With PBE, we obtain for an isolated sheet of TaS2 an average distance from each atom to its closest neighbor of 2.481 angstrom, a thickness d from the bottommost to the topmost atom of 3.064 angstrom, an a of 3.379 angstrom and a mean distance between the sulfur site and the 3 closest atoms of 2.481 angstrom.
With PBE+U, we obtain for MnInO3 (P63/mmc, #194) ((0001) plane strained biaxially by -1.6%) (remark: not the ground state) a density of electronic states g(E) within roughly 0.2 eV on either side of the Fermi level of 0.085 states/eV per atom, a degree of spin polarisation around EF of 100 %, a maximum local spin moment of 3.489 μB, a strain energy of 5.543 meV per atom and an average in-plane stress (tensile positive) of -4.609 GPa. Experiment gives unstrained MnInO3 (hexagonal manganite, P63cm) an ordered moment of 3.25 μB (for Mn, 1.5 K, neutron powder diffraction).